Simulation summary

Calculations on γ-CuTi-type TiAg with r2SCAN yield a volume per atom of 17.1 Å^3/atom. As measured, TiAg (P4/mmm) has a volume of 17.17 Å³/atom (diffraction).
With r2SCAN, we obtain for Mg$_{2}$V$_{4}$O$_{9}$ (C2/c) a volume per atom of 9.9 Å^3/atom.